[revTPSS] rhombohedral Bi (R-3m): cell volume per atom = 34.7 Å3/atom; vs measured: volume 35.39 Å³/atom (diffraction)
[PBEsol] Li2Nb3S6Te (Amm2): cell volume per atom = 19.1 Å3/atom